crystal & space group & method & result & measured \\
\hline
cubic perovskite rubidium calcium trifluoride & - & HSE06+D3 & second-order elastic constant C33 123 GPa; second-order elastic constant C44 21.1 GPa; second-order elastic constant C66 21.1 GPa & - \\
ottemannite Sn2S3 & Pnma & DFT (PBE) & mean atomic volume 25.6 Å3/atom & volume = 23.28 Å³/atom (diffraction) \\